Computed values

With r2SCAN, of the electrons alone, at long wavelengths, we obtain for K₂Ca(TeO₃)₂ (R-3m, no. 166) an index of refraction (n) of 1.732 and a birefringence magnitude of 0.173.

Calculations on CsCl₂F₇ (C2/m, no. 12) with HSE06 yield a calculated bandgap energy of 4.75 eV.

With r²SCAN, we obtain for NbRu₂Zn (Fm-3m, no. 225) a total magnetic moment per atom of 0.00 μB per atom.

Calculations on Ca₂Po₅Te (P4/mmm, no. 123) with r2SCAN, for the best-conducting or the mean polarisation yield an energy ħω_pl of the lowest plasma resonance (highest-conductivity or mean polarisation) of 3.01 eV.

With r2SCAN+rVV10, we obtain for SrLa₃InSe₃ (Pm-3m, no. 221) a ρ of 5.81 g/cm³, an energy above the convex hull of competing phases of 34 meV per atom, an E_coh of 5.03 eV atom⁻¹ and a DOS(EF) of 0.18 per eV per atom.

Experimentally, BP (F-43m) has a refractive index of 2.98 (single crystal, Brewster angle at 778 nm). Calculations on zinc-blende BP (F-43m, no. 216) with HSE06, on the structure from r2SCAN, of the electrons alone, at long wavelengths yield a refractive index n (HSE06) of 2.889 and a HSE06 birefringence of 0.000.

With r²SCAN, we obtain for the (1 0 2) surface plane of La₃Mg₂Ag₃Cd (Amm2, no. 38) a surface energy of 0.87 J m-2.

Calculations on ZnNbVO6 (Cm) with HSE06 yield a calculated Eg (direct) of 3.86 eV.

Calculations on SrBiO₂Cl (Cmcm, no. 63) (temperature: 300) with PET-MAD, anharmonic (SCPH), on a structure that the potential relaxed and DFT didn't yield a static ω_min in the supercell (SCPH, ML potential, T = 300 K) of 11 cm^-1, a SCPH static frequency of the lowest cell-doubling phonon at 300 K with an MLIP of 17 cm^-1, a static frequency of the lowest Γ-point optical phonon, if polar, at 300 K from SCPH with a machine-learned potential of 79 cm^-1, a lattice anharmonicity σ from SCPH calculations at 300 K with a machine-learned force field of 0.23, a MLIP-based SCPH lattice vibrational free energy at 300 K of -6.9 meV per atom and a minimum T with no imaginary phonon modes (SCPH + MLIP) of 0.0 K.

Calculations on K₂AcClF₄ (P4/mmm, no. 123) with PBEsol, at 300 K with vibrations yield a PBEsol volume at 300 K including vibrational effects of 21.33 Å3/atom.

Calculations on KLiO (Cmce, no. 64) with r2SCAN+U yield a total magnetic moment per atom of 0.00 μB per atom.

With r2SCAN+rVV10, we obtain for BaAu₂Po₂ (Imm2, no. 44) a total magnetic moment per atom of 0.00 μB per atom.